Within optB88-vdW, Hf2CN (Pmmm) is found to have a N(E) within ~0.4 eV of EF of 0.221 states/eV per atom.

Within DFT-PBEsol, BiNO₂Sr (I4/mcm) (under an applied pressure of 2.5 GPa) is found to have a volume of 14 A^3/atom.

δ′-NTi₂ was studied in DFT-PBEsol, where its N(E) within ~0.2 eV of EF equals 0.417 states/eV per atom.

Within CHGNet 0.3.0+D3(BJ) (machine-learned potential), Bi₂KLiO₆ (R32) is found to have a volume of 14 A^3/atom.

SiGe (P3m1) (+0.75% uniaxial strain along [0001]) was studied in PW91, where its ΔE vs. the undeformed cell equals 0.663 meV atom⁻¹ and its uniaxial normal stress (compression negative) equals 1.276 GPa.

Within DFT (LDA), InGaCuO4 (R3m) is found to have a computed band gap Eg of 0.0 eV.

Within DFT-PBEsol, CaFH (F4̄3m) is found to have a crystallographic density Dx of 2.538 g cm⁻³, a mean nearest-neighbour (NN) spacing of 2.337 Å, a unit cell dimension a of 5.398 Å and a Ca-site bond length averaged over the 8 nearest neighbours of 2.337 Å.

Al₃AsPSb (Cm) was studied in DFT-PBE, where its harmonic average of the effective mass of holes over crystal directions equals 0.234 mₑ.

Within DFT-PBEsol, BiO₄Sc (I4̄) is found to have a computed lowest direct bandgap of 2.240 eV.

ordered MoSe₁.₅Te₀.₅ (P3m1) ((0001) plane strained biaxially by -1.5%) was studied in LDA (VWN), where its computed band gap Eg equals 0.6 eV. Experiment gives MoSe1.5Te0.5 (alloy, P63/mmc) an optical gap of 1.42 eV (1 layer, photoluminescence peak).

ordered Mg₀.₅Zn₀.₅O (R3m) was studied in PBE+D3(BJ), where its formation energy from the elements equals -2.0 eV atom⁻¹.

NiAs-type RhTe was studied in DFT-PBEsol, where its crystallographic density Dx equals 9.828 g cm⁻³, its mean nearest-neighbour (NN) spacing equals 2.704 Å, its unit cell dimension a equals 4.006 Å, its cell parameter along the c axis equals 5.606 Å and its Te-site bond length averaged over the 6 nearest neighbours equals 2.704 Å. When it is measured, a = 3.99, c = 5.66 Å (NiAs type, X-ray diffraction).

Within HSEsol, an ultrathin sheet of SSeZr (at the lattice parameters of PtSSe) (remark: doubtful) is found to have an ionization potential (IP) of 6.1 eV.

Within SevenNet-0+D3(BJ) (machine-learned potential), zinc blende InP (remark: without LO-TO splitting) is found to have a highest-frequency Γ mode without LO–TO splitting of 278 cm^-1. Experiment gives it a highest zone-centre phonon of 308.2 cm⁻¹ (zincblende, 4.2 K, quoted from earlier work).

CsAu (Pm-3m) (-2.25% uniaxial strain along [111]) was studied in optB88-vdW, where its harmonic average of the effective mass of holes over crystal directions equals 0.161 mₑ, its ΔE vs. the undeformed cell equals 2.151 meV atom⁻¹ and its uniaxial normal stress (compression negative) equals -0.847 GPa.

BiS₃Sb (R3m) was studied in DFT (r2SCAN), where its volume equals 24 A^3/atom.

Within PET-OMat-S (machine-learned potential), YGaN2 (R-3m) (remark: without LO-TO splitting) is found to have a highest-frequency Γ mode without LO–TO splitting of 558 cm^-1.

Within DFT-PBEsol, PdSi₂Ti (Pmc2₁) ((001) plane strained biaxially by +3%) is found to have a ΔE vs. the undeformed cell of 15.79 meV atom⁻¹ and an average in-plane normal stress (+ tensile, − compressive) of 5.762 GPa.

Within MACE-MPA-0 (machine-learned potential), CsKNb₂O₆ (P4/mmm) is found to have a formation energy from the elements of -2.5 eV atom⁻¹.

Rb2Cs2PI (R-3m) was studied in DFT-PBE, where its G_VRH equals 3.35 GPa, its Young's modulus (Voigt–Reuss–Hill average) equals 8.75 GPa, its elastic tensor component C11 equals 13.18 GPa, its elastic tensor component C12 equals 7.12 GPa, its elastic tensor component C13 equals 4.84 GPa and its elastic tensor component C33 equals 9.03 GPa.

ordered Mg₀.₅Hg₀.₅Se (P4̄m2) was studied in DFT (LDA), where its G_VRH equals 13.63 GPa, its Young's modulus (Voigt–Reuss–Hill average) equals 37.81 GPa, its elastic tensor component C11 equals 81.75 GPa, its elastic tensor component C12 equals 40.18 GPa and its elastic tensor component C13 equals 49.69 GPa.

CdMg₃SeTe₃ (P4/mmm) was studied in PET-OMat-S (machine-learned potential), where its volume equals 26 A^3/atom.

Within DFT-PBEsol, Fe₂IP (R3̄m) is found to have a formation energy from the elements of -0.1 eV atom⁻¹.

MgLa2S4 (Fd-3m) (at 3 GPa) was studied in PET-OMat-S (machine-learned potential), where its volume equals 27 A^3/atom.